{"formula": "trigonal Ge3Br2I4", "sg": "P-3m1", "case": "-1% (0001) biaxial strain", "xc": "LDA+SOC", "calculated band gap Eg [eV]": 1.0}
{"formula": "Mn2FePd", "sg": "P4/mmm", "case": "on the lattice of Mn2FeNi", "xc": "DFT (PBE)", "net magnetic moment μ [Bohr magnetons per atom]": 1.8}
{"formula": "In2GaAlSb4", "sg": "P-42m", "xc": "B3LYP", "remark": "doubtful: the run may have ended in a false, metastable or unconverged electronic or spin state", "calculated band gap Eg [eV]": 0.4}
{"formula": "Sn3SiS8", "sg": "R-3m", "xc": "PET-OMAD-S (machine-learned potential)", "volume per atom [A^3/atom]": 22}
{"formula": "wurtzite gallium arsenide", "xc": "DFT (PBE)", "lowest optical phonon frequency at Γ (imaginary shown as negative) [cm⁻¹]": 54.98}
{"formula": "delta-hafnium nitride", "xc": "r²SCAN+rVV10", "mean density of states in a window of roughly ±0.2 eV centred on EF [states/eV per atom]": 0.292, "⟨vF⟩ [10⁵ m/s]": 11.25}
{"formula": "trigonal ordered Hf0.2Ti0.8Se2", "sg": "P-3m1", "case": "+2.4% (0001) biaxial strain", "xc": "PBE+D3(BJ)", "volume per atom [A^3/atom]": 22}
{"formula": "P2TaNbO8", "sg": "Pm", "xc": "revTPSS", "calculated band gap Eg [eV]": 1.8}
{"formula": "wurtzite gallium antimonide", "case": "-1% [11-20] uniaxial strain", "xc": "DFT (PBEsol)", "remark": "without LO-TO splitting", "ω_max(Γ) [cm⁻¹]": 223, "measured": "unstrained GaSb (zinc blende, F-43m): highest zone-centre phonon = 225.6 cm⁻¹ (Raman scattering)"}
{"formula": "SnGe2SiO8", "sg": "Immm", "case": "+1.5% uniaxial strain along [001]", "xc": "DFT (PBEsol)", "unit-cell parameter a [Å]": 5.824, "lattice constant b [Å]": 6.268, "c-axis lattice parameter [Å]": 6.483, "mass density [g/cm³]": 5.895, "average nearest-neighbour interatomic distance [Å]": 1.852, "d_min(Si–first shell) [Å]": 1.764}
{"formula": "RuPdNi2Si2Ge2", "sg": "Pm", "xc": "PET-OMat-S (machine-learned potential)", "volume per atom [A^3/atom]": 14}
{"formula": "cubic NaNF6", "sg": "Fm-3m", "xc": "AM05", "remark": "doubtful", "hole effective mass (harmonic mean over directions) [mₑ]": 6.155}